Calculations on ordered Cd$_{0.5}$Hg$_{0.5}$Te (P-4m2, #115) with PBE+D3 yield a min. optical phonon freq. at Γ (imag. as negative) of 18.62 cm^-1.
Calculations on ordered Mg$_{0.5}$Zn$_{0.5}$O (P-4m2, #115) (-2% biaxial strain in the (001) plane) with SevenNet-l3i5 (machine-learned potential) yield a volume per atom of 12 Å^3/atom.
With RPBE, we obtain for CrTiNbN$_3$ (P-3m1, #164) (+3.6% uniaxial strain along [0001]) a magnetic moment per atom of 0.4 μ_B/atom.
With HSEsol, we obtain for BaSnRu$_2$O$_6$ (Imm2, #44) a calculated band gap of 0.0 eV.
Calculations on SnSi4 (Cm) (+1% biaxial strain in the (010) plane) with PBE (remark: doubtful: the gap is so narrow that the bands may be inverted) yield an electron band mass of 0.25 m₀.
Calculations on Hf$_9$Mn$_4$Fe (P6$_3$/mmc, #194) with PBE yield an a-axis lattice constant of 8.382 Å and a lattice parameter c of 8.168 Å.
Calculations on PbZrN$_2$ (P3m1, #156) (at 6 GPa) with HSEsol yield a calculated min. direct gap of 1.157 eV.
Calculations on a two-dimensional (2D) nanosheet of Ga$_6$Se$_5$S with PBE0@PBE (remark: doubtful) yield an ionization energy of 6.8 eV.
With PBEsol, we obtain for HfTaSi (Pnma, #62) an a-axis lattice constant of 6.915 Å, a length of lattice vector b of 3.571 Å, a lattice parameter c of 8.363 Å, a ρ of 12.46 g/cm3 and a mean nearest-neighbour (NN) spacing of 2.628 Å.
With LDA, we obtain for InB$_5$N$_3$P$_3$ (Amm2, #38) a DOS near E$_F$ (about ±0.4 eV) of 0.293 states/eV per atom.
With rSCAN, we obtain for CuPt-ordered Ga2PAs (R3m) (on the lattice of Al2PAs) a calculated band gap of 1.4 eV. Experimentally, unstrained Ga2PAs (alloy, F-43m) has a band gap of 2.0 eV (300 K).
Calculations on WMoSeTe$_3$ (P3m1, #156) with MS2 yield a calculated min. direct gap of 0.684 eV.
Calculations on SnSi$_5$ (P3m1, #156) (at 3 GPa) with PET-OMAD-S (machine-learned potential) yield a volume per atom of 21 Å^3/atom.
With PBEsol, we obtain for T-La$_2$CuO$_4$ (I4/mmm, #139) a ρ of 7.301 g/cm3, a mean nearest-neighbour (NN) spacing of 2.123 Å, an a-axis lattice constant of 3.757 Å, a lattice parameter c of 13.06 Å and an average nearest-neighbor distance at the 4-coordinate Cu site of 1.878 Å. As measured, it has a = 3.814, c = 13.15 Å (tetragonal, tetragonal approximation of orthorhombic structure). As measured, La2CuO4 (Cmce) has a density of 7.03 g/cm³ (single crystal, annealed in N2).
Calculations on In5SbAs4 (R3m) with MACE-MPA-0 (machine-learned potential) yield a VRH shear modulus G of 18.72 GPa, a polycrystalline Young's modulus (Hill) of 49.71 GPa, an elastic constant C$_{11}$ of 79.04 GPa, an elastic constant C$_{12}$ of 35.08 GPa, an elastic constant C$_{13}$ of 30.09 GPa and an elastic constant C$_{33}$ of 85.00 GPa.
Calculations on ordered W$_{0.5}$Mo$_{0.5}$ (R-3m, #166) with EAM (force field) yield a configurational energy (Cmmm ordering taken as zero) of 2.903 meV/atom.
Calculations on CoNiPI (P3m1, #156) (on the lattice of CoNiPBr) with PBE yield a magnetic moment per atom of 0.4 μ_B/atom.
Calculations on ordered Ga$_{0.2}$Al$_{0.8}$Sb (Cm, #8) with PET-OMat-S (machine-learned potential) yield a VRH shear modulus G of 28.36 GPa and a polycrystalline Young's modulus (Hill) of 71.22 GPa.
With PET-OMAD-S (machine-learned potential), we obtain for ordered Cu$_3$Sn$_{0.5}$Si$_{0.5}$ (Pmm2, #25) (-1.2% uniaxial strain along [010]) a strain energy E$_s$ of 0.500 meV/atom and a uniaxial normal stress (compression negative) of -1.050 GPa.
Calculations on SrFe2TiO6 (R32) with rigid-ion Morse (force field) (remark: without LO-TO splitting) yield a highest Γ-point phonon frequency of 817 cm^-1.
Calculations on BaCaTi$_2$O$_6$ (P4/mmm, #123) (+1.6% uniaxial strain along [110]) with CHGNet 0.3.0 (machine-learned potential) yield a strain energy E$_s$ of 2.159 meV/atom and a uniaxial normal stress (compression negative) of 3.408 GPa.
Calculations on ZrNbSi$_4$ (C2/m, #12) with SevenNet-0 (machine-learned potential) yield a heat of formation of -0.6 eV atom⁻¹.
With LDA, we obtain for In2Al2PAs3 (Pm) a hole effective mass (harmonic mean over directions) of 0.380 m₀.
With MS2, we obtain for HfNbV$_2$O$_8$ (C2/m, #12) (spins ferromagnetic) (remark: doubtful) a DOS near E$_F$ (about ±0.4 eV) of 0.227 states/eV per atom and a DOS spin polarization near E$_F$ of 99.94 %.